Simulation summary

PET-OMAD-S (machine-learned potential) predicts that cubic aluminum phosphide has a bulk modulus of 83 GPa. In experiments on it, the bulk modulus is 95 GPa.

DFT-PBEsol predicts that the Pt-Ni-Cu compound PtNiCu6 (P4/mmm, No. 123) (+3% biaxial strain in the (001) plane) has a volume of 11.7 Å³/atom.

DFT (r2SCAN) gives B3N2P (Imm2, No. 44) (-0.8% uniaxial strain along [100]) an energy relative to the unstrained cell of 0.970 meV/atom and a uniaxial stress, positive in tension of -4.626 GPa.

MACE-MPA-0 (machine-learned potential) predicts that Ta3Nb4N7 (tantalum niobium nitride) (I4/mmm, No. 139) has a volume of 11.0 Å³/atom.

PBE+U predicts that GdCrTeO6 (P-31c, No. 163) has a volume of 13.0 Å³/atom.

DFT-PBEsol predicts that NaAgHgTe2 (sodium silver mercury telluride) (P-4m2, No. 115) has a bulk modulus of 39 GPa.

PBE+D3(BJ) predicts that TiSe2 (P-3m1) (on the lattice of HfSe2) has a bulk modulus of 13 GPa.

PET-OMat-S (machine-learned potential) predicts that Pu2C3-type yttrium sesquicarbide (-0.5% uniaxial strain along [111]) has a volume of 14.0 Å³/atom.

DFT-PBEsol predicts that SnGe3Si2N8 (C2) (remark: doubtful) has a hole mass (harmonic mean over directions) of 1.354 m_e.

DFT-PBEsol gives ordered Al0.8Ga0.2N (R3m, No. 160) a hole mass (harmonic mean over directions) of 0.683 m_e.

DFT-PBEsol gives NbCrN2 (niobium chromium nitride) (P-6m2, No. 187) a formation energy of -0.89 eV/atom.

DFT-PBEsol gives ordered Hf0.75Ti0.25N (R-3m, No. 166) (+3% biaxial strain in the (0001) plane) a volume of 11.2 Å³/atom.

DFT-PBEsol gives an atomically thin sheet of iron selenide (FeSe) (-1% biaxial strain in its plane) (remark: doubtful) a lowest optical phonon at the zone centre (negative if imaginary) of 147.6 cm⁻¹.

DFT-PBEsol gives rutile germanium dioxide (started as rutile) a volume of 9.8 Å³/atom. Experiment gives it a volume of 9.26 Å³/atom (diffraction).

DFT-PBE gives the Ti-Mo-Ru compound TiMoRu2 (P4/mmm, No. 123) a density of states within about 0.2 eV of the Fermi level of 0.745 states/eV per atom and a mean Fermi velocity of 4.396 10⁵ m/s.

GFN1-xTB (tight binding) gives ordered AlP0.8As0.2 (Imm2, No. 44) a volume of 21.5 Å³/atom.

DFT-PBE gives an atomically thin sheet of tungsten disulfide (WS2) (+1% uniaxial strain along a shortest lattice vector, other dimensions held) an ionization energy of 5.67 eV.

DFT (r2SCAN) predicts that Ca2SnPbO6 (calcium tin lead oxide) (Fm-3m, No. 225) has a formation energy of -2.01 eV/atom.

DFT-PBEsol predicts that Ti2HfCN2 (Imm2, No. 44) has a lattice constant a of 3.080 Å, a lattice constant b of 4.335 Å, a lattice constant c of 9.245 Å, a density of 8.455 g/cm³, a mean distance to the nearest neighbour of 2.135 Å and a shortest distance from Hf to its first shell of neighbours of 2.168 Å.

DFT (r2SCAN) gives Pb2SnHf3O9 (lead tin hafnium oxide) (P-3m1, No. 164) a hole mass (harmonic mean over directions) of 0.518 m_e.

DFT-PBE predicts that ordered NiGe0.25Si0.75 (Pm, No. 6) (at 16 GPa) has a volume of 11.6 Å³/atom.

PET-OMAD-S (machine-learned potential) gives Ga3AsSb2 (P3m1, No. 156) a formation energy of -0.16 eV/atom.

DFT (LDA) gives ordered Na0.5Li0.5Ta0.5Nb0.5O3 (R3, No. 146) a volume of 11.0 Å³/atom.

BLYP predicts that Nb4AsP3 (C2) (+2% uniaxial strain along [010]) (remark: doubtful) has a density of states within about 0.2 eV of the Fermi level of 0.174 states/eV per atom.

DFT-PBE gives ordered W0.5Mo0.5N (P3m1, No. 156) (+2.25% uniaxial strain along [0001]) a volume of 11.9 Å³/atom.

DFT (r2SCAN) predicts that PbNi2O3 (Cmmm) has a volume of 13.5 Å³/atom.

PET-MAD-S 1.6 (machine-learned potential) predicts that rock-salt TiN (Fm-3m) (+1.6% uniaxial strain along [001]) has a volume of 9.6 Å³/atom. When unstrained TiN (Fm-3m) is measured, the volume is 9.49 Å³/atom (diffraction).

PBE+D3(BJ) gives ordered AgIn0.5Al0.5Se2 (Ama2, No. 40) (remark: doubtful: it includes the strain energy of another functional's geometry) an energy relative to the I-4 order of 44.42 meV/atom.

DFT-PBEsol gives strontium nickel molybdate (Sr2NiMoO6) (Fm-3m, No. 225) (+1% biaxial strain in the (001) plane) a volume of 12.1 Å³/atom. In the lab, unstrained Sr2NiMoO6 (I4/m) shows a volume of 12.16 Å³/atom (diffraction).

DFT (r2SCAN) predicts that wolframite indium tantalate has a density of 8.190 g/cm³, a mean distance to the nearest neighbour of 1.967 Å, a lattice constant a of 4.848 Å, a lattice constant b of 5.811 Å, a lattice constant c of 5.179 Å and a β of the conventional cell of 91.30 °. In the lab, it shows a = 4.832 Å (powder XRD, on the paper's own axes).

r²SCAN+rVV10 gives lutetium tantalate (LuTaO4) (Pnc2, No. 30) (remark: doubtful: it relaxed to a cell whose proportions differ from the given one's by over 8%) a calculated band gap of 4.59 eV.

PET-OMat-S (machine-learned potential) gives In5AlP6 (indium aluminum phosphide) (Immm, No. 71) a volume of 21.2 Å³/atom.